WC-type NbN in P-6m2 / PBE / E_f: -1.17 eV/atom [measured: NbN (ε, hexagonal, P63/mmc): formation enthalpy -234 kJ/mol]
Sr2HfRuO6 in I4/m / r²SCAN / N(E) within ~0.4 eV of E_F: 0.248 states/eV per atom / degree of spin polarisation around E_F: -99.33 % / maximum local spin moment: 1.484 μB
selenium in Pm-3m / LDA / N(E) within ~0.4 eV of E_F: 0.512 states/eV per atom
CdZnS2, (11-20)-oriented slab, around 8 Å in thickness, indices relative to the ordered structure's axes, outermost S exchanged for Te / PBEsol / ionisation energy: 5.83 eV
(001)-oriented ZnBi2O6 surface in P4_2/mnm, 5.0 Å thick film / WC / theoretical energy gap: 0.36 eV [measured: bulk ZnBi2O6 (P42/mnm): optical gap 1.7 eV (diffuse reflectance)]
(101)-oriented alpha-diplatinum silicide surface, 9.8 Å thick film / PBE / E_vac − E_F: 4.93 eV [measured: Pt2Si (I4/mmm): work function 5.6 eV (approximate mid-value of reported values)]
ilmenite-type MnNiO3 in R-3 / r²SCAN+rVV10 / maximum local spin moment: 2.708 μB [measured: ordered moment 2.2 μB (for Mn, neutron diffraction)]
gadolinium oxyselenide in P-3m1 / PBEsol / volume: 17.5 Å^3/atom [measured: volume 17.81 Å³/atom (diffraction)]
Ni2GaAs in Pmc2_1 / MACE-MPA-0 (machine-learned potential) / E_f: -0.32 eV/atom
manganese monosulfide in R-3m, Ag_Mn, 1 out of 14 / PBEsol / unit cell dimension a: 3.575 Å / cell parameter along the c axis: 8.695 Å / average of the 6 shortest interatomic distances from the doping site: 2.632 Å / relative change in volume per atom: 0.645 %
BiI3-type vanadium(III) bromide, isolated sheet, 2-layer stack / r²SCAN / ionisation energy: 6.21 eV
Ta6C2N in P312, Se_C (site 1 of 2), 1 out of 6 / PBEsol / substitution energy: 4.16 eV
HgZnSSe in P3m1, neutral Zn_Hg (site 4 of 4), relative to the pure elements, supercell of 48 atoms / MACE-MPA-0 (machine-learned potential) / formation energy E_f: -1.30 eV
Sr2TiSnO6 in Fm-3m / PBE (remark: doubtful: the cell and its end members may not have kept one structure) / energy of mixing ΔE_mix (reference states: SrTiO3 and SrSnO3, both in space group Pm-3m): -2.693 meV/atom
SnSiO4 in Cmmm, (010) surface, 9.8 Å film / PBEsol (remark: doubtful: it includes the strain energy of another functional's geometry) / E_surf: 1.34 J/m²
Al2SeS in R3m, isolated sheet, 3-layer stack / PBE+rVV10L (remark: doubtful) / electron affinity χ: 4.12 eV
GeSi3O8 in C2, Ag_Si (site 2 of 2), 1 out of 6 / PBE / substitution energy: 11.10 eV
Ba2Pd4Bi3As in I4mm / r²SCAN / volume: 26.6 Å^3/atom
(100)-oriented HgMg4Te5 surface in I-4, 15.3 Å thick film / PBEsol / electron affinity χ: 4.82 eV
GeSb2Se4 in R3m, sheet, 1 layer / r²SCAN (remark: doubtful) / electron affinity χ: 5.53 eV
In2GaPAs2 in Imm2 / PW91 (remark: doubtful: it includes the strain energy of another functional's geometry) / E_f: -0.28 eV/atom
TiCoCu2 in Pmmm / LDA / N(E) within ~0.2 eV of E_F: 0.673 states/eV per atom / average v_F: 3.029 10⁵ m/s / degree of spin polarisation around E_F: -18.72 % / maximum local spin moment: 0.332 μB
Sn3Ge2SiN8 in Pm, Bi_Sn (site 3 of 3), 1 out of 9 / PBE (remark: doubtful: the moment doesn't fit the electron count, so bands are partly filled on this k-mesh) / net μ_spin per cell: 0.889 μB / maximum local spin moment: 0.193 μB
HfSi2N4 in I-42d / PBEsol / E_f: -1.32 eV/atom
(11-20)-oriented Ga3Al2P5 surface in R3m, 5.8 Å thick film / optB88-vdW / electron affinity χ: 5.03 eV
(110)-oriented chalcopyrite copper gallium selenide surface, 11.9 Å thick film / SCAN (remark: doubtful: it includes the strain energy of another functional's geometry) / E_surf: 0.43 J/m²
zincblende boron nitride / GFN1-xTB (tight binding) / volume: 5.9 Å^3/atom [measured: volume 5.91 Å³/atom (diffraction)]
SnSi7 in P-43m, Bi_Si (next to 4 Si), 1 out of 28 / PW91 / theoretical ε(lowest unoccupied) − ε(highest occupied): 0.000 eV
CdCl2-type NiCl2 in R-3m, sheet, 4 layers / PBE / maximum local spin moment: 1.476 μB
HfZrN2 in P4/mmm, H_N (next to 2 Hf and 4 Zr), 1 out of 16 / PET-OMat-S (machine-learned potential) / substitution energy: 2.88 eV
BaAg2TiS4 in I222, neutral Ti-on-Ag antisite, 32-atom cell / r²SCAN / net μ_spin per cell: 3 μB / maximum local spin moment: 1.170 μB
InGaAlAs3 in P1, neutral Al_Ga (site 2 of 2), relative to the pure elements, supercell of 24 atoms / PBE+D3 (remark: doubtful: it includes the strain energy of another functional's geometry) / formation energy E_f: -0.27 eV